Calculated properties

Formula, Symmetry, System, Functional, Result, expt.
LaHBrI, R3m, -, HSE06+D3, computed smallest direct gap 4.508 eV, -
Na3PS4, Pmn21, on the lattice of Ag3PS4, HSEsol, computed smallest direct gap 3.593 eV, "unstrained Na3PS4 (P-421c): band gap = 4.05 eV (powder, UV-vis diffuse reflectance)"
tetragonal Fr5CuO2Po, "P4/mmm, #123", "uniaxially strained by +1.5% along [110], zero transverse strain", r2SCAN+rVV10, computed smallest direct gap 0.285 eV, -
γ′-GaSe, "R-3m, #166", -, HSE06+D3, computed smallest direct gap 1.760 eV, "GaSe (ε, P-6m2): smallest direct gap = 2.13 eV (single crystal, 4.2 K, magneto-optical absorption)"
Cd4Zn2Se3STe2, C2, -, PBE0-1/3, computed smallest direct gap 2.496 eV, -
monoclinic CuCdScS3, "Cm, #8", -, LDA, computed smallest direct gap 1.266 eV, -
triclinic CaMg3Bi2N6, "P1, #1", -, r2SCAN, computed smallest direct gap 0.944 eV, -
GeSi2, P2/m, -, r2SCAN, computed smallest direct gap 0.824 eV, -
orthorhombic CdHgZnTe3, "Imm2, #44", -, RS-DDH, computed smallest direct gap 0.916 eV, -
triclinic SO2, "P1, #1", at p = 0.5 GPa, N12-SX, computed smallest direct gap 4.840 eV, -
monoclinic KLiMg3O4, "Cm, #8", -, HISS, computed smallest direct gap 6.157 eV; harmonic mean of the directional hole effective masses 3.045 m₀; shear modulus (VRH average) 49.56 GPa; polycrystalline Young's modulus (Hill) 124.5 GPa; Poisson's ratio (Voigt–Reuss–Hill average) 0.256; longitudinal wave velocity of the polycrystalline aggregate 7.381 km/s, -
corundum-type In2O3, -, +0.75% equibiaxial strain in (11-20), DD-RSH-CAM+SOC, computed smallest direct gap 3.704 eV, "unstrained In2O3 (cubic, Ia-3): band gap = 2.8 eV (direct)"
rock-salt ScN, "Fm-3m, #225", "under biaxial strain of +3% in the (110) plane, other dimensions fixed", HSE06, computed smallest direct gap 1.917 eV; elastic strain energy 32.78 meV/atom; mean biaxial stress (tension positive) 14.52 GPa, "unstrained ScN (rock-salt, Fm-3m): smallest direct gap = 2.1 eV"
tetragonal Bi2O2Se, "I4/mmm, #139", under +2.4% shear between [100] and [001], SCAN, computed smallest direct gap 1.660 eV, -
monoclinic LiGeTaO5, "C2/c, #15", -, optB88-vdW, computed smallest direct gap 3.579 eV, -
tetragonal CsAgC2, "P4/mmm, #123", -, PBEsol, computed smallest direct gap 2.244 eV, -
monoclinic K2ScSbTe3S, "Pm, #6", +1.2% axial strain in the [001] direction, HSEsol, computed smallest direct gap 1.957 eV, -
Cs3TlF4, R3m, -2% biaxial strain in the (0001) plane, evGW0@r2SCAN, computed smallest direct gap 7.513 eV, -
tetragonal CsZnTlF4, "I4mm, #107", +1% axial strain in the [001] direction, optB88-vdW, computed smallest direct gap 4.505 eV, -
tetragonal Al3P2As, "P-4m2, #115", at p = 1 GPa, HSE06, computed smallest direct gap 2.104 eV, -
Na5NCl2, R-3m, -, HSE06, computed smallest direct gap 0.544 eV, -
monoclinic HfZr2TiO8, "Pm, #6", +1% equibiaxial strain in (001), DSH, computed smallest direct gap 7.420 eV, -
tetragonal Cd3Mg2Te5, "I-4m2, #119", -, TASK, computed smallest direct gap 2.676 eV, "Cd0.6Mg0.4Te (alloy, F-43m): band gap = 2.35 eV (film, 5 K)"
orthorhombic PtSnS, "Pca2_1, #29", -, r2SCAN, computed smallest direct gap 0.959 eV, -
rhombohedral Pb3CdS2Se2, "R3m, #160", under +2.4% shear between [11-20] and [1-100], HSE06, computed smallest direct gap 1.021 eV; elastic strain energy 0.824 meV/atom; shear stress τ 0.408 GPa, -
tetragonal Li2CdSiSe4, "I-4, #82", -, HSE06, computed smallest direct gap 3.509 eV, -
Li4CaN2, I41/amd, -, HSE06, computed smallest direct gap 2.492 eV, -
LiAlSe2, P-3m1, -, HSE06, computed smallest direct gap 3.398 eV, "LiAlSe2 (Pna21): band gap = 3.6 eV (powder, optical band gap)"
monoclinic Li2PbGeS3Se, "Cm, #8", -2% equibiaxial strain in (010), HISS, computed smallest direct gap 3.153 eV, -
Ga2S3, Imm2, +0.5% biaxial strain in the (001) plane, HSE06, computed smallest direct gap 2.752 eV, unstrained Ga2S3 (Cc): band gap = 3.2 eV
tetragonal HfSn3O8, "P-4m2, #115", -, HSE06, computed smallest direct gap 4.219 eV, -
tetragonal CsRb2TaSe4, "I-42m, #121", cell parameters taken from CsRb2TaPo4, HSE06, computed smallest direct gap 2.958 eV, -